DFT results

Q: What does DFT-r2SCAN give for tantalum pentoxide in C2?
A: The volume per atom is 11.2 A^3/atom.
When Ta2O5 (Pmmm) is measured, the volume is 12.73 Å³/atom (diffraction).

Task: estimate the DFT-HSE06 result for Si3P2 in C2/m.
Answer: theoretical minimum direct band gap 2.04 eV

Q: What does DFT-r2SCAN give for cubic Rb2GeF6 in Fm-3m?
A: The static dielectric constant ε0 is 5.0.

Task: estimate the DFT-r2SCAN result for Na2Sr2Ti4VSi2O16(PO4) in P1.
Answer: density ρ 3.75 g/cm3, formation energy ΔEcp relative to the most competing phases 23 meV/atom and E_coh 6.14 eV atom⁻¹